Computed values

* (0001)-oriented trigonal tellurium surface (P3_121, trigonal), t_film = 8.0 Å: r2SCAN computed band gap Eg 0.00 eV [measured: bulk Te (P3121): band gap = 0.33 eV (0 K)]
* (11-20)-oriented ordered Ga0.5Al0.5N surface (R-3m, rhombohedral), t_film = 8.9 Å: HSE06@PBE computed band gap Eg 1.44 eV
* ordered Mg0.5Zn0.5O (P3m1, trigonal): HSE06@PBE computed band gap Eg 3.47 eV [measured: Mg0.5Zn0.5O (alloy): band gap = 4.5 eV (film)]
* (110)-oriented rutile-type silica surface, t_film = 12.0 Å: HSE06@PBE computed band gap Eg 5.89 eV [measured: bulk SiO2 (P42/mnm): optical gap = 8.75 eV (single crystal, 290 K, optical absorption threshold)]
* (11-20)-oriented CaCd2As2 surface (P-3m1, trigonal), t_film = 4.5 Å: HSE06@PBE computed band gap Eg 1.58 eV
* anduoite (ruthenium diarsenide), (100) face, t_film = 10.9 Å: PBEsol computed band gap Eg 0.00 eV [measured: bulk RuAs2 (Pnnm): band gap = 0.8 eV (powder, 300 K, optical reflectance)]
* Al3PAs2 (P3m1), (11-20) surface, 8.0 Å film: optB88-vdW computed band gap Eg 1.37 eV
* H4SnN2F2 (C2/m, monoclinic), sheet, 1L: vdW-DF-C09 computed band gap Eg 3.85 eV
* Y7ScIn4N12 (I4/mmm): HSEsol computed band gap Eg 1.01 eV
* (110)-oriented ordered Ge0.5Si0.5O2 surface (C222_1, orthorhombic), t_film = 10.2 Å: PW91 computed band gap Eg 3.96 eV
* rutile titanium dioxide: HSEsol computed band gap Eg 3.27 eV [measured: band gap = 3.05 eV (rutile, approximate)]
* (11-20)-oriented InAuNiSn surface (P3m1, trigonal), t_film = 6.3 Å: PBE computed band gap Eg 0.00 eV